SrGaSiH (P3m1, trigonal) (-1% biaxial strain in the (0001) plane) was studied in PET-MAD-S 1.6 (machine-learned potential), where its volume equals 18.5 Å³ per atom. As measured, unstrained SrGaSiH (P3m1) has a volume of 19.00 Å³/atom (diffraction).

B2 CoAl was studied in SevenNet-0 (machine-learned potential), where its volume equals 11.6 Å³ per atom.